crystal	space group	system	theory	remark	result	observed
AlBN2	P3m1, #156	-1% biaxial strain in the (0001) plane	PBE+D3(BJ)	-	calculated widest gap near the Fermi level 4.145 eV; calculated gap between filled and empty levels 4.145 eV	-
GeSiO4	Pmn2_1, #31	nitrogen at the oxygen position (NO) (next to 1 Ge and 2 Si), with 12.5% nitrogen	HSE06@PBE	doubtful	calculated widest gap near the Fermi level 2.660 eV	-
α-PbO2-type germania	-	-	HSE06	-	calculated widest gap near the Fermi level 3.679 eV; calculated gap between filled and empty levels 3.679 eV	GeO2 (rutile, P42/mnm): band gap = 4.68 eV (10 K, optical absorption)
zincblende gallium nitride	-	-	PBEsol	-	calculated widest gap near the Fermi level 1.702 eV; calculated gap between filled and empty levels 1.702 eV	band gap = 3.28 eV (zincblende, 0 K)
Ga4AlSb5	Cm, #8	neutral aluminum-on-gallium antisite defect (AlGa) (site 2 of 2), supercell of 30 atoms	HSE06@PBE	-	calculated widest gap near the Fermi level 0.981 eV; calculated gap between filled and empty levels 0.981 eV	Al0.2Ga0.8Sb (alloy, F-43m): band gap = 0.94 eV (300 K, cast ingot, p-type 8.6e17 to 2.8e18 cm-3, optical)
aluminum niobate	Pbcn, #60	neutral oxygen self-interstitial (O_i), supercell of 48 atoms	HSE06	-	calculated widest gap near the Fermi level 4.129 eV; calculated gap between filled and empty levels 4.129 eV	-
MgHgS2	R3m, #160	nitrogen at the sulfur position (NS) (next to 1 Hg and 3 Mg), biaxial ε∥ = +1.5% in (0001) ({111} in cubic indices), 25% N	HSE06@PBE	-	calculated widest gap near the Fermi level 1.265 eV; calculated gap between filled and empty levels 1.265 eV; net spin moment of the cell 1 μB	-
Hf3ZrO8	P-4m2	Si substituting for Hf (site 2 of 2), 8.33% Si	PBE	-	calculated widest gap near the Fermi level 4.150 eV; calculated gap between filled and empty levels 4.150 eV	-
WMoS2Se2	P3m1, #156	neutral tungsten-on-molybdenum antisite defect (WMo) (next to 6 Se), supercell of 36 atoms	HSE06@PBE	-	calculated widest gap near the Fermi level 1.213 eV; calculated gap between filled and empty levels 1.213 eV	WMoS2Se2 (alloy, P63/mmc): optical gap = 1.74 eV (nanostructure, UV-Vis absorbance)
Bi2Sb2SeTe5	-	sheet	r2SCAN+rVV10	-	calculated widest gap near the Fermi level 0.907 eV; calculated gap between filled and empty levels 0.907 eV	-
Cd2Zn2S3Se	P3m1, #156	neutral missing sulfur atom (VS) (next to 4 Cd), supercell of 32 atoms	r2SCAN+D3(BJ)-ATM	-	calculated widest gap near the Fermi level 1.575 eV; calculated gap between filled and empty levels 1.575 eV	-
diamond cubic Si	Fd-3m	-	HSE06@PBE	-	calculated widest gap near the Fermi level 1.147 eV; calculated gap between filled and empty levels 1.147 eV	band gap = 1.14 eV (undoped)
Ga2SeS	P-6m2	In substituting for Ga (next to 1 Ga and 3 Se), 1 in 16	HSE03	-	calculated widest gap near the Fermi level 1.718 eV; calculated gap between filled and empty levels 1.718 eV	-
Mo2SSe2Te	P3m1, #156	-	PBE0	-	calculated widest gap near the Fermi level 1.628 eV; calculated gap between filled and empty levels 1.628 eV	-
gold(I) bromide	-	nanosheet	HSE06	-	calculated widest gap near the Fermi level 3.070 eV; calculated gap between filled and empty levels 3.070 eV	-
GeSiN2O	Cm, #8	neutral missing oxygen atom (VO) (next to 2 Si), supercell of 30 atoms	HSE06@PBE	-	calculated widest gap near the Fermi level 4.775 eV; calculated gap between filled and empty levels 4.775 eV	-
Mg2Cd3ZnTe6	P2, #3	indium at the cadmium position (InCd) (site 1 of 2), on 1 of 6 sublattice sites	PBE+D4	-	calculated widest gap near the Fermi level 0.805 eV; calculated gap between filled and empty levels 0.000 eV	-
Mg3ZnS4	Pm-3m	-	WC	-	calculated widest gap near the Fermi level 0.203 eV; calculated gap between filled and empty levels 0.203 eV	-
4H-silicon carbide	-	gallium at the silicon position (GaSi) (site 1 of 2), on 1 of 16 sublattice sites	PBE	-	calculated widest gap near the Fermi level 1.952 eV; calculated gap between filled and empty levels 0.000 eV	undoped SiC (4H polytype, P63mc): band gap = 3.26 eV
LuTlSe2	R-3m, #166	-	PBE	-	calculated widest gap near the Fermi level 1.023 eV; calculated gap between filled and empty levels 1.023 eV	-
Ge3C5	P-43m, #215	-	LDA	-	calculated widest gap near the Fermi level 1.212 eV; calculated gap between filled and empty levels 1.212 eV	-
In3GaP4	Cm, #8	neutral gallium-on-indium antisite defect (GaIn) (site 2 of 3), supercell of 32 atoms	PBE	-	calculated widest gap near the Fermi level 0.413 eV; calculated gap between filled and empty levels 0.413 eV	In0.75Ga0.25P (P63mc): band gap = 1.6 eV (nanostructure, 10 K, photoluminescence assigned to band-to-band emission)
Al8P3As5	Cm, #8	neutral missing aluminum atom (VAl) (site 5 of 8), supercell of 32 atoms	HSEsol	doubtful: the moment doesn't fit the electron count, so bands are partly filled on this k-mesh	calculated widest gap near the Fermi level 0.787 eV; calculated gap between filled and empty levels 0.000 eV; net spin moment of the cell 1.5 μB; largest spin moment on one atom 0.245 μB	-
CdZn4S5	R3m	-	PBE	-	calculated widest gap near the Fermi level 1.498 eV; calculated gap between filled and empty levels 1.498 eV	CdZn4S5 (alloy, F-43m): band gap = 3.25 eV (film, 190 nm, optical absorption)